First-principles data

With HSE06@PBE, we obtain for zinc-blende CdS (F-43m) (+3% biaxial strain in the (001) plane) a calculated minimum direct band gap of 1.853 eV. Experiment gives unstrained CdS (zincblende, F-43m) a band gap of 2.4 eV (300 K, direct). Calculations on InI (Cmcm) with r2SCAN yield a calculated minimum direct band gap of 1.605 eV. With GW (G0W0@PBE), we obtain for antifluorite disodium selenide (Fm3̄m) a calculated minimum direct band gap of 3.659 eV. Calculations on lanthanum oxytelluride (I4/mmm) (+1.5% biaxial strain parallel to (001)) with HSE06@PBE yield a calculated minimum direct band gap of 3.333 eV. With LDA, we obtain for KLiS (P4/nmm) a calculated minimum direct band gap of 3.301 eV. Calculations on 6H-carborundum (P6₃mc) (initial structure: P63mc, variant 2) with HSE06 yield a calculated minimum direct band gap of 4.157 eV. In experiments on SiC (3C, F-43m), the smallest direct gap is 5.8 eV (X5v-X1c critical point transition, assigned with band calculation, reflectivity). With GW (G0W0@LDA), we obtain for ordered In₀.₅Al₀.₅P (P4̄m2) a calculated minimum direct band gap of 2.458 eV. Experimentally, In0.5Al0.5P (zincblende random alloy, F-43m) has a smallest direct gap of 2.6 eV (film, low-temperature optical absorption). Calculations on rocksalt barium monoselenide (Fm3̄m) (-2% biaxial strain parallel to (001)) with HSE06@PBE yield a calculated minimum direct band gap of 2.834 eV. When unstrained BaSe (NaCl structure, Fm-3m) is measured, the smallest direct gap is 3.66 eV (2 K, at X). Calculations on 2H-SnS2 (P-3m1) (at 1.5 GPa) with PBE+D3(BJ) yield a calculated minimum direct band gap of 1.561 eV. Experimentally, SnS2 (P-3m1) at ambient pressure has a smallest direct gap of 2.88 eV (optical measurement). Calculations on zincblende boron nitride (-4.5% biaxial strain parallel to (001)) with revTPSS yield a calculated minimum direct band gap of 9.102 eV. When BN (hexagonal (layered), P63/mmc) is measured, the smallest direct gap is 6.42 eV (film, 300 K, photocurrent excitation spectroscopy). With GW (G0W0@PBE), we obtain for antifluorite Li2Te (Fm-3m) (-1.2% uniaxial strain along [111]) a calculated minimum direct band gap of 4.591 eV. With HSE06@PBE, we obtain for rocksalt magnesium selenide a calculated minimum direct band gap of 3.621 eV. As measured, MgSe (zincblende, F-43m) has a band gap of 4.0 eV. Calculations on zinc-blende InP (F-43m) with r2SCAN yield a calculated minimum direct band gap of 1.017 eV. When it is measured, the band gap is 1.35 eV (sphalerite, at Γ). Calculations on diamond cubic elemental silicon (Fd3̄m) with r2SCAN yield a calculated minimum direct band gap of 2.720 eV. In the lab, it shows a smallest direct gap of 3.4 eV (diamond, approximate). Calculations on RbO₃Cl (R3m) with PBE+D3(BJ) yield a calculated minimum direct band gap of 5.172 eV. With GW (G0W0@PBE), we obtain for beta-beryllium monoxide (under +2.25% shear between [100] and [001]) a calculated minimum direct band gap of 9.978 eV. Measurements on unstrained BeO (P63mc) find a band gap of 10.6 eV.